Calculations on thortveitite-type Mg2As2O7(110) in #12 (5.2 Å film) with GGA-PBE yield an EA of 4.52 eV.
With vdW-DF2, we obtain for Ge2Si(100) in #119 (8.0 Å film, hydrogen-capped) an EA of 3.65 eV.
Calculations on ordered ZnS0.5Te0.5(11-20) in #156 (8.1 Å film) with GGA-PBE yield an EA of 3.41 eV.
With r²SCAN+rVV10, we obtain for a nanosheet of ordered W0.5Mo0.5O3 in #6 (1 layer) (remark: doubtful) an EA of 7.75 eV.
In experiments on AlN (wurtzite, P63mc), the electron affinity is 1.9 eV (298 K). Calculations on the (110) surface of AlN in F-43m (20.1 Å film) with r²SCAN yield an EA of 2.51 eV.
Calculations on a nanosheet of CdCoCl4 in #12 (2 layers) with rev-vdW-DF2 yield an EA of 6.27 eV.
Experiment gives WS2 (R3m) an electron affinity of 3.62 eV (film, 1 layer, inverse photoemission with UPS). Calculations on a nanosheet of 2H-WS2 in #194 (3 layers) with r²SCAN+rVV10 yield an EA of 4.08 eV.
Calculations on TlGaPAs(11-20) in #156 (6.1 Å film) with GGA-PBE yield an EA of 4.65 eV.
With r²SCAN+rVV10, we obtain for a sheet of SnF4 in I4/mmm (3 layers) an EA of 6.91 eV.
Calculations on zincblende AlP(110) (9.7 Å film) with GGA-PBE yield an EA of 4.67 eV.
Calculations on 2H-SiC(10-10) in #186 (8.0 Å film, hydrogen-capped) with GGA-PBEsol yield an EA of 2.16 eV.
With GGA-PBEsol, we obtain for PbCdTe2(10-10) in #166 (7.8 Å film) an EA of 4.14 eV.